First-principles data

## Fe3Ni2 (space group P4/mmm), -1% biaxial strain in the (001) plane
EAM (force field) results
remark: doubtful: it relaxed to a cell whose proportions differ from the given one's by over 8%
mean atomic volume: 11 Å3/atom

## Hg4Zn4S7Se (space group P3m1)
Stillinger-Weber (force field) results
mean atomic volume: 23 Å3/atom

## Fe₃NiB₄ (space group Imm2), -1.2% biaxial strain parallel to (010)
DFT-PBEsol results
mean atomic volume: 8 Å3/atom

## AlB5N6 (space group P-6m2)
PBE+D3(BJ) results
mean atomic volume: 10 Å3/atom

## ordered Cd₀.₈Hg₀.₂Se (space group I4̄m2)
DFT-PBEsol results
mean atomic volume: 28 Å3/atom

## NbW3S8 (space group Cm), -2% uniaxial strain along [010]
r2SCAN+D3(BJ) results
mean atomic volume: 18 Å3/atom

## nickel trialuminide (space group R3̄m), -0.75% biaxial strain parallel to (0001)
CHGNet 0.3.0 (machine-learned potential) results
mean atomic volume: 14 Å3/atom

## CSi₃ (space group P3m1), uniaxially strained by +1% along [0001]
Tersoff (force field) results
mean atomic volume: 15 Å3/atom

## SiGe (space group Pm), -2% uniaxial strain along [001]
Tersoff (force field) results
mean atomic volume: 21 Å3/atom

## ordered Hf₀.₅Ti₀.₅IrO₄ (space group Pm), under 8 GPa pressure
DFT-r2SCAN results
mean atomic volume: 11 Å3/atom

## YPb₃ (space group Pm3̄m)
DFT-PBE results
mean atomic volume: 30 Å3/atom
observed: volume = 28.05 Å³/atom (diffraction)

## NbTi₃O₈ (space group C2/m)
DFT-PBE results
mean atomic volume: 11 Å3/atom

## HfZrSe4 (space group Pc)
SevenNet-0 (machine-learned potential) results
mean atomic volume: 24 Å3/atom

## CoPt (space group Pm3̄m)
MACE-MPA-0 (machine-learned potential) results
mean atomic volume: 14 Å3/atom
observed: CoPt (P4/mmm): volume = 13.34 Å³/atom (diffraction)

## Ca₂ScNbO₆ (space group Pmm2)
MACE-MPA-0 (machine-learned potential) results
mean atomic volume: 14 Å3/atom

## ordered Sn₀.₂₅Ge₀.₂₅Si₀.₅O₂ (space group C2), +3% biaxial strain parallel to (001)
PET-MAD-S 1.6 (machine-learned potential) results
mean atomic volume: 16 Å3/atom